Computed values

A neutral Se vacancy (next to 2 Cd, 1 Mg and 1 Zn) in MgCdZnSe3 [Cm] (36-atom cell) was studied in DFT-LDA, where its calculated widest gap near the Fermi level equals 1.445 eV and its calculated gap between filled and empty levels equals 1.445 eV.
Within HSE06 hybrid DFT, an Al substitutional on Pb (AlPb) (next to 6 Se) in Pb₅S₂Se₃ [C2/m] (sublattice concentration 1/15) is found to have a calculated widest gap near the Fermi level of 0.948 eV and a calculated gap between filled and empty levels of 0.000 eV.
A neutral Cs antisite on the Ag site (CsAg) in cesium lutetium silver chloride (Cs₂LuAgCl₆) [Fm-3m] (40 atoms per supercell) was studied in DFT (PBEsol), where its calculated widest gap near the Fermi level equals 3.442 eV and its calculated gap between filled and empty levels equals 3.442 eV.
An Al substitutional on Ge (AlGe) in Sr₃Ga₃Ge₂TaO₁₄ [P321] (sublattice concentration 1/4) was studied in HSE06 hybrid DFT, where its calculated widest gap near the Fermi level equals 4.528 eV, its calculated gap between filled and empty levels equals 0.841 eV, its net spin moment of the cell equals 1 μB and its largest spin moment on one atom equals 0.646 μB.
Within r2SCANh, Al₄CO₄ [Cmc2₁] is found to have a calculated widest gap near the Fermi level of 5.050 eV and a calculated gap between filled and empty levels of 5.050 eV.
Within HSE06 hybrid DFT, Sr substituting for K in KTaO3 [Pm-3m] (1 in 8) is found to have a calculated widest gap near the Fermi level of 3.583 eV and a calculated gap between filled and empty levels of 0.000 eV. In experiments on undoped KTaO3 (Pm-3m), the band gap is 3.42 eV.
Within r2SCAN0, hexagonal Ga₂S₃ is found to have a calculated widest gap near the Fermi level of 3.953 eV and a calculated gap between filled and empty levels of 3.953 eV. Experiment gives Ga2S3 (Cc) a band gap of 2.8 eV.
Within B1WC, Pb substituting for Bi in MgBi2O6 [P42/mnm] (25% Pb) (remark: doubtful: a hybrid seldom loses a moment, so this one has probably kept a false state from its start) is found to have a calculated widest gap near the Fermi level of 0.325 eV, a calculated gap between filled and empty levels of 0.000 eV, a net spin moment of the cell of 0.111 μB and a largest spin moment on one atom of 0.025 μB. When undoped MgBi2O6 (P42/mnm) is measured, the band gap is 1.8 eV (powder, optical band gap).
Within r2SCAN meta-GGA, a neutral O vacancy defect (VO) (site 1 of 3) in Pb₃Mn₃P₂TeO₁₄ [P321] (46 atoms per supercell) (remark: not the ground state) is found to have a calculated widest gap near the Fermi level of 2.207 eV and a calculated gap between filled and empty levels of 2.207 eV.
A Mg substitutional on Sb (MgSb) in stephanite (Ag₅SbS₄) (sublattice concentration 1/4) was studied in DFT (PBEsol), where its calculated widest gap near the Fermi level equals 0.510 eV and its calculated gap between filled and empty levels equals 0.000 eV. As measured, undoped Ag5SbS4 (stephanite, Cmc21) has a band gap of 1.6 eV.
Within HSE06 hybrid DFT, an Al substitutional on Mg (AlMg) in MgZn₃Si₂O₈ [Imm2] (sublattice concentration 1/4) is found to have a calculated widest gap near the Fermi level of 4.035 eV and a calculated gap between filled and empty levels of 0.000 eV.
Ga₃Al₅PAs₇ [Pm] was studied in MS2, where its calculated widest gap near the Fermi level equals 1.624 eV and its calculated gap between filled and empty levels equals 1.624 eV.